Compound & Symmetry & System & measured & Theory & Remark & Result \\
\hline
orthorhombic CdZnSiTe$_{4}$ & Ama2, #40 & - & - & DFT-PBE & - & computed band gap 1.38 eV \\
rhombohedral GeSi$_{13}$ & R3m, #160 & - & - & DFT-PBEsol & doubtful: it includes the strain energy of another functional's geometry & formation energy 0.01 eV per atom \\
InSbTe$_{3}$ & - & two-dimensional crystal, +2% biaxial strain in its plane & - & DFT-PBE & doubtful & ionization potential 4.99 eV \\
SrHgPI & Pmm2 & - & - & r2SCAN+D3(BJ)-ATM & - & lowest optical phonon at the zone centre (negative if imaginary) 41.07 cm⁻¹ \\
rhombohedral Pb$_{5}$SeTe$_{4}$ & R$\bar{3}$m, #166 & -4.5% uniaxial strain along [11-20], other dimensions held & - & LAK & - & computed band gap 0.67 eV \\
orthorhombic Fe$_{2}$PtNi & Pmmm, #47 & - & - & PET-OMat-S (machine-learned potential) & - & shear modulus (Hill average) 84.34 GPa; Young's modulus (Hill average) 218.4 GPa; Poisson's ratio (Hill average) 0.295; longitudinal speed of sound in a polycrystal 4.918 km/s; transverse speed of sound in a polycrystal 2.653 km/s; elastic Debye temperature 378.3 K \\
Sn2SSe & Pmm2 & -1.5% uniaxial strain along [010] & - & r2SCAN+rVV10 & - & energy relative to the unstrained cell 2.758 meV/atom; uniaxial stress, positive in tension -2.299 GPa \\
trigonal Sr$_{3}$Hf$_{2}$SnO$_{9}$ & P$\bar{3}$m1, #164 & - & - & DFT-PBEsol & - & lattice constant a 5.775 Å; lattice constant c 7.073 Å; density 7.173 g/cm³; mean distance to the nearest neighbour 2.210 Å \\
tetradymite-type Sb$_{2}$SeTe$_{2}$ & - & +2.25% biaxial strain in the (0001) plane & unstrained Sb2SeTe2 (R-3m): volume = 30.32 Å³/atom (302 K, diffraction) & r2SCAN+D3(BJ) & - & volume 31.3 Å³ per atom \\
orthorhombic HfWV$_{2}$O$_{8}$ & Pmmm, #47 & - & - & DFT-PBEsol & - & volume 10.9 Å³ per atom \\
monoclinic MgZnCl$_{4}$ & C2/m, #12 & +0.8% biaxial strain in the (100) plane & - & PBEsol+D3 & - & energy relative to the unstrained cell 0.770 meV/atom; mean in-plane stress, positive in tension 0.788 GPa \\
2H-LiNbS$_{2}$ & P6$_{3}$/mmc, #194 & at 8 GPa & - & DFT-PBE & - & change in volume -7.914 % \\
orthorhombic BiVSe$_{4}$ & Cmcm, #63 & - & - & DFT (r2SCAN) & - & mean electron effective mass 0.63 electron masses \\
rhombohedral PbCdS$_{2}$ & R$\bar{3}$m, #166 & - & - & DFT-PBE & - & computed band gap 0.84 eV \\
TiNbNi4Al2 & P4/mmm & on the lattice of TiNbRu4Al2 & - & DFT-PBEsol & - & computed band gap 0.00 eV \\
trigonal VSn$_{2}$S$_{6}$ & P$\bar{3}$m1, #164 & - & - & DFT-PBE & doubtful: it includes the strain energy of another functional's geometry & formation energy -0.45 eV per atom \\
monoclinic BaHfH$_{6}$ & C2/m, #12 & - & - & DFT (LDA) & - & density of states within about 0.2 eV of the Fermi level 0.027 states/eV per atom \\
Cd3HgZn2Te6 & Cm & - & - & HSE06@PBE & - & computed smallest direct gap 1.124 eV \\
monoclinic Dy$_{2}$Fe$_{14}$Ga$_{3}$C$_{2}$ & C2/m, #12 & - & - & DFT-PBE & - & lattice constant a 9.731 Å; lattice constant b 8.537 Å; lattice constant c 6.511 Å; β of the conventional cell 98.80 ° \\
tetragonal BaAl$_{2}$ZrO$_{6}$ & P4/mmm, #123 & - & - & hybrid DFT (HSE06) & - & computed smallest direct gap 3.554 eV \\
rhombohedral Sn$_{3}$Si$_{7}$ & R3m, #160 & -3% biaxial strain in the (0001) plane & - & PW91 & doubtful & density of states within about 0.2 eV of the Fermi level 0.107 states/eV per atom \\
tetragonal GeZnO$_{2}$ & P4mm, #99 & - & - & DFT (LDA) & - & computed smallest direct gap 2.007 eV \\
MgCo2O3 & P3m1 & - & - & BLYP & doubtful: it includes the strain energy of another functional's geometry & formation energy -1.48 eV per atom \\
orthorhombic Sn$_{2}$HfTiO$_{6}$ & Amm2, #38 & on the lattice of Pb2HfTiO6 & - & DFT-PBE & - & computed band gap 2.17 eV \\
rhombohedral InGa$_{2}$AlO$_{6}$ & R3, #146 & R3 order with 100% unlike pairs & - & DFT-PBE & - & volume 10.5 Å³ per atom \\
trigonal In$_{2}$GaAlN$_{4}$ & P3m1, #156 & - & - & GFN1-xTB (tight binding) & - & volume 14.9 Å³ per atom \\
cubic Te & Pm$\bar{3}$m, #221 & - & Te (P3121): volume = 34.00 Å³/atom (diffraction) & r2SCAN+D3(BJ) & - & volume 31.6 Å³ per atom \\
rhombohedral CoNi$_{4}$Si$_{10}$ & R$\bar{3}$m, #166 & at 9 GPa & - & LAK & - & volume 12.4 Å³ per atom \\
trigonal NbW$_{3}$SSe$_{7}$ & P3m1, #156 & +2% uniaxial strain along [1-100], other dimensions held & - & GFN1-xTB (tight binding) & - & computed band gap 0.00 eV \\
tetragonal ScAgC$_{2}$ & P4/nmm, #129 & - & - & DFT-PBE & - & density of states within about 0.2 eV of the Fermi level 0.218 states/eV per atom \\
Ge$_{2}$SbScSe$_{5}$ & - & two-dimensional crystal, +1% biaxial strain in its plane & - & DFT-PBEsol & doubtful & electron affinity 4.31 eV \\
tetragonal HfRuVN$_{3}$ & I4mm, #107 & - & - & DFT (LDA) & - & net magnetic moment 0.08 μB per atom \\